DFT results

formula  space group  lab value  method  cell volume per atom [Å³/atom]
Cs2PbSnGeTe4  Cm  -  SevenNet-l3i5 (machine-learned potential)  40.4
Hf5Co4Pd  P4/mmm  -  PET-OMat-S (machine-learned potential)  16.2
TaCo3  P63/mmc  TaCo3 (Pm-3m): volume 12.36 Å³/atom (diffraction)  PET-OMat-S (machine-learned potential)  12.0
CaNiSiGe2  I4mm  -  MACE-MPA-0 (machine-learned potential)  18.0
MgCdAgInS4  Cm  -  r²SCAN  24.3
Ba2Cu2Cd2S5  C2/m  -  r²SCAN  23.2
CrRu2Pt3  Amm2  -  PET-OMat-S (machine-learned potential)  14.3
NiAl5  P-3m1  -  r²SCAN  14.7